Simulation summary

monoclinic Ti₃IrSi₄ (Pm, No. 6), (001) biaxial strain, ε = -0.5% by MACE-MPA-0 (machine-learned potential) => average volume per atom 14.2 Å^3/atom
trigonal ordered W₀.₅Mo₀.₅Se₂ (P3̄m1, No. 164), -1% [112̄0] uniaxial strain by GFN1-xTB (tight binding) => average volume per atom 19.2 Å^3/atom
cubic AgCuNiSn (F4̄3m, No. 216) by DFT (PBE) => average volume per atom 15.7 Å^3/atom
hexagonal AuAg₂In (P6̄m2, No. 187) by r2SCAN meta-GGA => average volume per atom 18.8 Å^3/atom
orthorhombic AlSb (Immm, No. 71) by DFT (PBE) => average volume per atom 23.3 Å^3/atom [experimental value: AlSb (F-43m): volume = 28.86 Å³/atom (diffraction)]
monoclinic TiSiO₄ (P2₁/c, No. 14) by SevenNet-l3i5 (machine-learned potential) => average volume per atom 9.3 Å^3/atom
tetragonal Ga₂PN (P4̄m2, No. 115) by DFT (PBE) => average volume per atom 16.0 Å^3/atom
orthorhombic Sn (Pmmn, No. 59) by DFT (PBE) => average volume per atom 27.8 Å^3/atom [experimental value: Sn (I41/amd): volume = 27.05 Å³/atom (diffraction)]
Cs2PtC2 (P-3m1) by DFT (PBE) => average volume per atom 30.2 Å^3/atom [experimental value: volume = 28.71 Å³/atom (diffraction)]
hexagonal Mg₂ZnO₃ (P6̄m2, No. 187) by DFT (PBE) => average volume per atom 11.5 Å^3/atom
tetragonal CrNbF₆ (I4/mmm, No. 139) by PBE+U => average volume per atom 18.0 Å^3/atom [experimental value: volume = 16.22 Å³/atom (293 K, diffraction)]
cubic Cu₂O (Pn3̄m, No. 224), (001) biaxial strain, ε = +0.75% by BLYP => average volume per atom 13.9 Å^3/atom [experimental value: unstrained Cu2O (Pn-3m): volume = 12.97 Å³/atom (diffraction)]
orthorhombic TaNb₂N₃ (Immm, No. 71) by r2SCAN meta-GGA => average volume per atom 10.8 Å^3/atom
tetragonal Ba₂InNbO₆ (P4/mmm, No. 123), under 3 GPa by DFT (PBE) => average volume per atom 14.5 Å^3/atom
rhombohedral WCu₅ (R3̄c, No. 167) by DFT (PBE) => average volume per atom 12.7 Å^3/atom
cubic ordered Si₀.₁₂₅Ge₀.₈₇₅ (P4̄3m, No. 215) by SevenNet-l3i5 (machine-learned potential) => average volume per atom 23.3 Å^3/atom